## NiPdFe<sub>2</sub>(100) slab [I4/mmm], 7.2 Å film
HSEsol results
remark: doubtful: the cells may be in different spin or electronic states, so their differences needn't come from the stated change
WF: 4.3 eV

## Ta4NbW11 [P-4m2], neutral Ta vacancy (next to 8 W), 32-atom cell
HISS results
DOS near E<sub>F</sub> (about ±0.4 eV): 0.442 states/eV per atom

## Ni<sub>3</sub>Cu<sub>2</sub>Pt<sub>2</sub>Rh [C2/m]
MACE-MPA-0 (machine-learned potential) results
mean atomic volume: 13 Å³/atom

## Pb<sub>2</sub>CsF<sub>5</sub> [I4/mmm], S-for-F substitution (S<sub>F</sub>) (4-fold site), 1 in 20
r2SCAN results
theoretical widest band gap in the vicinity of the Fermi level: 2.655 eV
theoretical gap between the highest occupied and lowest unoccupied levels: 0.000 eV

## ordered InSe<sub>0.5</sub>S<sub>0.5</sub> [P6<sub>3</sub>mc], sheet, 1 layer
PBEsol+D3(BJ) results
remark: doubtful: it includes the strain energy of another functional's geometry
formation enthalpy: -0.4 eV atom⁻¹

## ordered SrMg<sub>0.8</sub>Zn<sub>0.2</sub> [P4/mmm], Al-for-Zn substitution (Al<sub>Zn</sub>), 1 in 4
r2SCAN+SOC results
DOS near E<sub>F</sub> (about ±0.4 eV): 0.805 states/eV per atom

## NiPdAuZn3 [I4/mmm]
HSE06 results
Debye temperature from elastic wave velocities: 310.1 K

## WMo2VTe8 [P3m1], neutral Te interstitial, 36-atom cell
HSE06 results
net spin magnetization integrated over the cell: 3 Bohr magnetons
highest spin moment of any atom: 1.567 Bohr magnetons

## Rh4Ag5 [I4/mmm]
PET-OMAD-S (machine-learned potential) results
mean atomic volume: 15 Å³/atom

## MoTaN<sub>2</sub>(10-10) slab [P-3m1], 12.4 Å film
PBEsol results
DOS near E<sub>F</sub> (about ±0.2 eV): 0.434 states/eV per atom

## RuTa<sub>2</sub> [Cmcm], neutral Ru-on-Ta antisite defect (Ru<sub>Ta</sub>) (next to 6 Ru and 8 Ta), 36-atom cell
HSE06 results
DOS near E<sub>F</sub> (about ±0.4 eV): 0.469 states/eV per atom

## SnBaSO<sub>2</sub> [P4/mmm]
SevenNet-l3i5 (machine-learned potential) results
remark: doubtful: the cell and its end members may not have kept one structure
E<sub>mix</sub> (ref. BaSnO<sub>3</sub> and BaSnS<sub>3</sub>, both Pm-3m): 189.2 meV/atom

## Al<sub>5</sub>InSb<sub>2</sub>As<sub>4</sub> [Pm]
PET-MAD-S 1.6 (machine-learned potential) results
formation enthalpy: -0.4 eV atom⁻¹

## Al<sub>4</sub>PtCo<sub>2</sub>Ru(11-20) slab [R-3m], 6.2 Å film
PBEsol results
surface formation energy: 2.2 J/m^2

## ordered Rb<sub>0.5</sub>Li<sub>0.5</sub>HCl<sub>2</sub> [I222]
revM06 results
theoretical bandgap: 7.8 eV

## rhombohedral Na2CaSnBr6 [No. 146], neutral vacancy on the Na sublattice (site 1 of 2), 30-atom cell
r2SCAN results
net spin magnetization integrated over the cell: 1 Bohr magnetons
highest spin moment of any atom: 0.267 Bohr magnetons

## Ni<sub>5</sub>Pd [P-62m]
MEAM (force field) results
G<sub>VRH</sub>: 80.78 GPa
E<sub>VRH</sub>: 211.7 GPa
elastic stiffness constant C<sub>11</sub>: 312.4 GPa
elastic stiffness constant C<sub>12</sub>: 149.3 GPa
elastic stiffness constant C<sub>13</sub>: 104.8 GPa
elastic stiffness constant C<sub>33</sub>: 335.2 GPa

## IrCaSr<sub>3</sub>O<sub>6</sub> [R-3c], S-for-O substitution (S<sub>O</sub>), 1 in 24
r2SCAN+D3(BJ) results
remark: doubtful: it includes the strain energy of another functional's geometry
substitutional energy: 2.4 eV

## Al<sub>2</sub>BaO<sub>4</sub> [C2]
SevenNet-0+D3(BJ) (machine-learned potential) results
remark: doubtful: the cell is unstable against strain in DFT
G<sub>VRH</sub>: 23.07 GPa
E<sub>VRH</sub>: 63.58 GPa
Voigt-Reuss-Hill Poisson ratio ν<sub>VRH</sub>: 0.378
polycrystalline P-wave velocity: 5.408 km s⁻¹
transverse elastic wave velocity in the polycrystal: 2.397 km s⁻¹
Debye temperature from elastic wave velocities: 326.0 K
experiment: Al2BaO4 (P63): Debye temperature = 428 K (polycrystal, calorimetric, relaxation calorimetry)

## Zr2NbPt9 [P4/mmm], Fe substituting for Pt (site 2 of 4), 1 in 18
optPBE-vdW results
remark: doubtful: it includes the strain energy of another functional's geometry
substitutional energy: 0.9 eV

## ZrRu2Si2 [I4/mmm], (100) surface, 8.1 Å film
HISS results
theoretical bandgap: 0.0 eV

## Pt2Si [P31m], Nb substituting for Pt (4-fold site), 1 in 18
BLYP results
remark: doubtful: it includes the strain energy of another functional's geometry
substitutional energy: 0.7 eV

## ZnTi<sub>3</sub>N [P6<sub>3</sub>/mmc], As-for-N substitution (As<sub>N</sub>), 1 in 6
HSE06 results
DOS near E<sub>F</sub> (about ±0.4 eV): 0.321 states/eV per atom

## SnSi7Ge8 [Pmm2], Pb substituting for Si (site 4 of 5), 1 in 14
MGGAC results
theoretical widest band gap in the vicinity of the Fermi level: 0.766 eV
theoretical gap between the highest occupied and lowest unoccupied levels: 0.766 eV

## MoN [P3m1], Zn substituting for Mo, 1 in 18
r2SCAN results
substitutional energy: 0.4 eV

## InGaSSe [Pmn21], (100) surface, 5.8 Å film
PBEsol results
mean nearest-neighbour distance: 2.385 Å
distance between the top and bottom atomic planes of the slab: 4.474 Å
minimum interatomic distance: 2.312 Å

## KHS [Cmcm], P-for-S substitution (P<sub>S</sub>), 1 in 8
r2SCAN results
net spin magnetization integrated over the cell: 1.001 Bohr magnetons
highest spin moment of any atom: 0.360 Bohr magnetons

## AlGa<sub>2</sub>PAs<sub>2</sub> [Imm2]
PET-OMat-S (machine-learned potential) results
bulk modulus K: 67 GPa

## Ni<sub>5</sub>Rh<sub>4</sub> [I4/mmm]
r2SCAN+rVV10 results
magnetization M: 0.8 Bohr magnetons per atom

## rhombohedral In<sub>2</sub>O<sub>3</sub>(11-20) slab, 8.3 Å film
PBEsol+D3 results
VBM depth below vacuum: 6.4 eV
experiment: In2O3 (Ia-3): ionisation energy = 8.15 eV

## AlCu<sub>4</sub>Zr [F-43m], Cd-for-Al substitution (Cd<sub>Al</sub>), 12.5% Cd
r2SCAN+SOC results
DOS near E<sub>F</sub> (about ±0.4 eV): 0.493 states/eV per atom

## ZnPt<sub>3</sub>Ca<sub>2</sub> [R-3m], neutral Pt vacancy (V<sub>Pt</sub>), 24-atom cell
SOGGA11 results
DOS near E<sub>F</sub> (about ±0.4 eV): 0.386 states/eV per atom